First-principles data

When BeS2 (Cccm, orthorhombic) ((001) biaxial strain, ε = +4.5%) is calculated with PBEsol, the average volume per atom is 22 A^3/atom. When GaP (R-3m) (+1% biaxial strain in the (11-20) plane) is calculated with PET-OMAD-S (machine-learned potential), the average volume per atom is 20 A^3/atom. When unstrained GaP (F-43m) is measured, the volume is 20.24 Å³/atom (diffraction). We ran r2SCAN+D3(BJ) on ReMo2WS8 (Pmm2, orthorhombic) and found that its electronic density of states near the Fermi level (within about 0.4 eV) is 0.227 states/eV per atom. When wurtzite CdTe (P63mc, hexagonal) ((0001) biaxial strain, ε = +1%) is calculated with SevenNet-0 (machine-learned potential), the lowest ω_opt(Γ) (< 0 if imaginary) is 30.75 cm^-1. We ran MACE-MPA-0 (machine-learned potential) on BaMn2Sb2 (I4/mmm) (+2.4% uniaxial strain along [110], other dimensions held) (remark: not the ground state) and found that its elastic strain energy is 2.676 meV/atom and its longitudinal stress in uniaxial tension (+) or compression (−) is 1.311 GPa. When Hf2Li6O7 (C2/c, monoclinic) ((001) biaxial strain, ε = +1.5%) is calculated with HSE06@PBE, the calculated min. direct gap is 5.902 eV. When hcp Ag is calculated with GFN1-xTB (tight binding), the average volume per atom is 19 A^3/atom. As measured, it has a volume of 17.81 Å³/atom (diffraction). When stannite Cu2CdSnSe4 (I-42m) is calculated with r2SCAN, the average volume per atom is 25 A^3/atom. In the lab, it shows a volume of 24.26 Å³/atom (diffraction). We ran r2SCAN on Sr2BaCl6 (P-6, hexagonal) ((0001) biaxial strain, ε = -4.5%) (remark: doubtful) and found that its hole eff. mass (directional harmonic avg.) is 1.320 m_0. When Na2Ti3VO9 (C2/m) is calculated with r2SCAN, the magnetic moment is 0.1 μ_B/atom. When ordered W0.5Mo0.5SSe (P-6m2, hexagonal) ((0001) biaxial strain, ε = +1%) is calculated with PBE+D3(BJ), the (0001) out-of-plane strain is -0.350 %. When layered hexagonal ScN is calculated with WC+SOC, the calculated band-gap energy is 0.3 eV. Experimentally, ScN (Fm-3m) has a band gap of 0.9 eV. We ran SevenNet-l3i5 (machine-learned potential) on ordered MgZr0.5Hf0.5O3 (P4/mmm, tetragonal) and found that its G_Hill is 65.74 GPa, its VRH Young's modulus is 173.6 GPa, its elastic tensor component C11 is 244.7 GPa, its elastic tensor component C12 is 163.7 GPa, its elastic tensor component C13 is 74.77 GPa and its elastic tensor component C33 is 332.2 GPa. We ran PBE on WSiC2 (P3m1) and found that its electronic density of states near the Fermi level (within about 0.2 eV) is 0.349 states/eV per atom. When Lu2YLaO6 (R32, rhombohedral) is calculated with HSE06@PBE, the calculated min. direct gap is 5.860 eV. When wurtzite InN (P63mc, hexagonal) ((0001) in-plane biaxial strain of +1.5%, no out-of-plane cell relaxation) is calculated with SevenNet-l3i5 (machine-learned potential), the elastic strain energy is 6.500 meV/atom and the average in-plane normal stress (+ tensile, − compressive) is 4.179 GPa. When β-quartz SiO2 is calculated with PBEsol, the lowest ω_opt(Γ) (< 0 if imaginary) is -65.11 cm^-1 and the direction-averaged optical dielectric constant is 2.370. As measured, SiO2 (phase not stated) has an electronic permittivity of 2.3 (from n squared). When Nb3Al3C5 (P63/mmc) is calculated with PET-MAD-S 1.6 (machine-learned potential), the E_form is -0.4 eV/atom. We ran PET-OMat-S (machine-learned potential) on PbO (P42/mmc, tetragonal) and found that its average volume per atom is 21 A^3/atom. Measurements on PbO (P4/nmm) find a volume of 19.83 Å³/atom (295 K, diffraction). We ran PBE+D3(BJ) on Sn3S5Se (P3m1) (+1% uniaxial strain along [11-20]) and found that its electron effective mass m* is 0.37 m_0. We ran r2SCAN on Al3P2As (P3m1) and found that its electron effective mass m* is 0.33 m_0. When orthorhombic SnZnN2 (Pna21, orthorhombic) is calculated with PBE, the average volume per atom is 14 A^3/atom. When Pb2MoO5 (C2/m) (-2% uniaxial strain along [010]) is calculated with LDA, the average volume per atom is 16 A^3/atom. Experimentally, unstrained Pb2MoO5 (C2/m) has a volume of 16.98 Å³/atom (diffraction). We ran HSE06@PBE on ZrAl2MgO6 (P4/mmm, tetragonal) and found that its calculated band-gap energy is 3.8 eV.